Simulation summary

Compound & Symmetry & Case & Functional & Remark & Computed E_gap [eV] & observed \\
\hline
AlSb & - & (100) film, thickness ~14 Å, As replacing the outermost Sb atoms & PW91 & - & 0.00 & - \\
(1 0 0)-oriented AgInSe₂ surface & P4/nmm, no. 129 & d_slab = 7.8 Å & r²SCAN & - & 0.19 & bulk AgInSe2 (I-42d): band gap 1.23 eV (approximate) \\
(1 1 0)-oriented Zr₂CN surface & P4/mmm, no. 123 & d_slab = 7.0 Å & RPBE & - & 0.00 & - \\
ordered GaSe₀.₇₅S₀.₂₅ & - & sheet & GGA-PBE & - & 1.89 & - \\
As₂Se₃ & - & sheet & GGA-PBE & - & 1.74 & - \\
InI & Cmcm & (001) surface, 7.0 Å film & BLYP & - & 1.79 & - \\
(1 1 0)-oriented theta-Al₂O₃ surface & - & d_slab = 8.6 Å & PBE+D3(BJ) & - & 3.19 & bulk Al2O3 (θ, C2/m): band gap 7.4 eV \\
InGaAlAs₃ & - & (010) film, thickness ≈ 10 Å, indexed as {100} in the underlying tetragonal cell, Sb substituted for the outermost As & GGA-PBE & - & 0.28 & - \\
millerite (NiS) & R3m, no. 160 & (11-20)-oriented surface, d_slab = 18.8 Å & DFT-LDA & - & 0.00 & bulk NiS (hexagonal NiAs-type, low-temperature phase, P63/mmc): band gap 0.15 eV (single crystal, optical reflectivity) \\
CsAlBr₄ & Pnma, no. 62 & - & HSE06@PBE & - & 5.41 & - \\
ilmenite-type LiNbO₃ & R-3, no. 148 & - & WC & - & 3.93 & LiNbO3 (trigonal, R3c): band gap 4.2 eV (single crystal) \\
bulk Janus 3R-MoSSe & - & sheet, number of layers: 1 & DFT-LDA & - & 1.57 & MoSSe (P3m1): band gap 1.96 eV (film, 1 layer, 13 K, scanning tunnelling spectroscopy) \\
Y2In2AlGa3O12 & R3 & - & GGA-PBEsol & - & 2.62 & - \\
W₂ReS₅Se & - & sheet & DFT-LDA & - & 0.00 & - \\
(11-20)-oriented YAlO₃ surface & R-3c, no. 167 & d_slab = 10.6 Å & GGA-PBE & - & 3.99 & - \\
ZnCdV₂O₇ & C2, no. 5 & - & HSE & - & 3.81 & - \\
NbReSi4 & C2/m & (100) surface, 11.9 Å film & GGA-PBE & - & 0.00 & - \\
cuprite (Cu₂O) & - & (1 1 1)-oriented surface, d_slab = 4.9 Å & HSEsol & - & 2.04 & bulk Cu2O (cuprite, Pn-3m): band gap 2.17 eV \\
(1 0 0)-oriented B₃NP₂ surface & Imm2, no. 44 & d_slab = 7.5 Å & SCAN & - & 1.20 & - \\
(1 1 0)-oriented Hf₂MnCo surface & P4/mmm, no. 123 & d_slab = 6.6 Å & GGA-PBEsol & doubtful & 0.00 & - \\
ordered Zr₀.₅Ti₀.₅O₂ & I4₁/a, no. 88 & - & GGA-PBE & - & 3.21 & Zr0.5Ti0.5O2 (alloy, Pbcn): band gap 3.65 eV (diffuse reflectance at room temperature) \\
orthorhombic Sb2Se3 & Pnma & sheet, 1 layer & HSE06@PBE & - & 1.27 & bulk Sb2Se3 (orthorhombic, Pnma): band gap 1.2 eV (0 K, approximate) \\
Ti₃SiO₈ & C222, no. 21 & - & r²SCAN & - & 2.44 & - \\
(10-11)-oriented Pt₂Cu₃ surface & R-3m, no. 166 & d_slab = 9.2 Å & GGA-PBE & - & 0.00 & - \\